{"formula": "ordered SrZnGe₀.₅Sn₀.₅", "sg": "P6̄m2", "xc": "optB88-vdW", "density of electronic states g(E) within roughly 0.2 eV on either side of the Fermi level [states/eV per atom]": 0.220}
{"formula": "SrZn₂GeSi", "sg": "I4mm", "xc": "DFT-PBEsol", "density of electronic states g(E) within roughly 0.2 eV on either side of the Fermi level [states/eV per atom]": 0.208, "direction-averaged Drude plasma frequency [eV]": 4.018, "in-plane Drude plasma frequency [eV]": 4.387, "Drude plasma energy ħω_p along the c axis [eV]": 3.152, "(ρλ)_avg over directions [10⁻¹⁶ Ω m²]": 25.36, "ρ0λ within the basal plane [10⁻¹⁶ Ω m²]": 21.98}
{"formula": "ordered PtSi₀.₅Ge₁.₅", "sg": "P3m1", "xc": "HSE03", "density of electronic states g(E) within roughly 0.2 eV on either side of the Fermi level [states/eV per atom]": 0.304}
{"formula": "HfNbV₂C₄", "sg": "Cmmm", "xc": "r²SCAN+SOC", "density of electronic states g(E) within roughly 0.2 eV on either side of the Fermi level [states/eV per atom]": 0.505}
{"formula": "Cu₂VS₄", "sg": "P4̄2m", "xc": "HSE06+D3(BJ)", "density of electronic states g(E) within roughly 0.2 eV on either side of the Fermi level [states/eV per atom]": 0.592}
{"formula": "BaCa", "sg": "Fd-3m", "case": "on the lattice of BaSr", "xc": "DFT (LDA)", "density of electronic states g(E) within roughly 0.2 eV on either side of the Fermi level [states/eV per atom]": 1.497}
{"formula": "Zr₂TiVN₄", "sg": "P3m1", "case": "constrained to the Zr₂TiNbN₄ lattice", "xc": "WC", "density of electronic states g(E) within roughly 0.2 eV on either side of the Fermi level [states/eV per atom]": 0.569}
{"formula": "Mo₂AlC", "sg": "R3̄m", "xc": "WC", "density of electronic states g(E) within roughly 0.2 eV on either side of the Fermi level [states/eV per atom]": 1.083, "⟨vF⟩ [10⁵ m/s]": 2.955}
{"formula": "W5TiAl2", "sg": "P-4m2", "xc": "mBEEF", "density of electronic states g(E) within roughly 0.2 eV on either side of the Fermi level [states/eV per atom]": 0.456}
{"formula": "ZnGe₂", "sg": "Fm3̄m", "xc": "optB88-vdW", "remark": "doubtful: the k-mesh, or the interpolation on it, may be too coarse", "density of electronic states g(E) within roughly 0.2 eV on either side of the Fermi level [states/eV per atom]": 0.221, "⟨vF⟩ [10⁵ m/s]": 6.020}
{"formula": "LaCuSn", "sg": "P6₃mc", "case": "constrained to the LaAuSn lattice", "xc": "TASK", "density of electronic states g(E) within roughly 0.2 eV on either side of the Fermi level [states/eV per atom]": 0.107}
{"formula": "Sn₇C", "sg": "P4̄3m", "case": "strained +1.5% in shear between [001] and [110]", "xc": "r²SCAN+rVV10", "density of electronic states g(E) within roughly 0.2 eV on either side of the Fermi level [states/eV per atom]": 0.281, "ΔE vs. the undeformed cell [meV/atom]": 0.502, "tangential stress [GPa]": 0.376}
{"formula": "WRu", "sg": "P4/nmm", "xc": "DFT-PBEsol", "density of electronic states g(E) within roughly 0.2 eV on either side of the Fermi level [states/eV per atom]": 1.041}
{"formula": "WMoVCrC2", "sg": "P4mm", "xc": "DFT-HSE06", "density of electronic states g(E) within roughly 0.2 eV on either side of the Fermi level [states/eV per atom]": 0.337, "VRH shear modulus G [GPa]": 194.1, "modulus of elasticity (Hill average) [GPa]": 488.2, "elastic stiffness constant C11 [GPa]": 618.3, "elastic stiffness constant C12 [GPa]": 218.2, "elastic stiffness constant C13 [GPa]": 200.4}
{"formula": "2H-NbSe₂", "case": "strained +4.5% in shear between [11̄00] and [0001]", "xc": "HISS", "density of electronic states g(E) within roughly 0.2 eV on either side of the Fermi level [states/eV per atom]": 0.745}
{"formula": "L21 TaCo₂Al", "case": "biaxially strained by -0.75% in the (001) plane", "lab value": "unstrained TaCo2Al (Fm-3m): ordered moment = 0.75 μB (for Co)", "xc": "DFT-PBEsol", "density of electronic states g(E) within roughly 0.2 eV on either side of the Fermi level [states/eV per atom]": 0.461, "⟨vF⟩ [10⁵ m/s]": 2.841, "spin polarisation near the Fermi level [%]": 13.36, "max. atomic spin moment ms [μB]": 0.981, "ΔE vs. the undeformed cell [meV/atom]": 1.522, "average in-plane stress (tensile positive) [GPa]": -2.321}
{"formula": "HfAg", "sg": "P2₁/m", "xc": "optB86b-vdW", "density of electronic states g(E) within roughly 0.2 eV on either side of the Fermi level [states/eV per atom]": 1.106, "⟨vF⟩ [10⁵ m/s]": 2.321}
{"formula": "In₅N₄P", "sg": "R3m", "xc": "rev-vdW-DF2", "density of electronic states g(E) within roughly 0.2 eV on either side of the Fermi level [states/eV per atom]": 0.064}
{"formula": "Hf3TiCN3", "sg": "Pmm2", "case": "on the lattice of Hf3ZrCN3", "xc": "DFT-PBEsol", "remark": "doubtful: the k-mesh, or the interpolation on it, may be too coarse", "density of electronic states g(E) within roughly 0.2 eV on either side of the Fermi level [states/eV per atom]": 0.339}
{"formula": "BAl₃P₂Sb₂", "sg": "Cm", "xc": "r²SCAN+SOC", "density of electronic states g(E) within roughly 0.2 eV on either side of the Fermi level [states/eV per atom]": 0.048}
{"formula": "YRh2Sn", "sg": "I4/mmm", "case": "+4.5% shear strain between [110] and [001]", "xc": "DFT (LDA)", "density of electronic states g(E) within roughly 0.2 eV on either side of the Fermi level [states/eV per atom]": 0.441, "⟨vF⟩ [10⁵ m/s]": 4.910}
{"formula": "CoPdAg₂In", "sg": "P3m1", "xc": "TASK", "density of electronic states g(E) within roughly 0.2 eV on either side of the Fermi level [states/eV per atom]": 0.483, "spin polarisation near the Fermi level [%]": -30.47, "max. atomic spin moment ms [μB]": 2.206}
{"formula": "CrB-type ScSi", "sg": "Cmcm", "case": "uniaxial [010] strain of -3%", "xc": "AM05", "density of electronic states g(E) within roughly 0.2 eV on either side of the Fermi level [states/eV per atom]": 0.527, "⟨vF⟩ [10⁵ m/s]": 4.269}
{"formula": "LuScAsTe", "sg": "R3m", "xc": "DFT-HSE06", "density of electronic states g(E) within roughly 0.2 eV on either side of the Fermi level [states/eV per atom]": 0.413, "⟨vF⟩ [10⁵ m/s]": 4.643}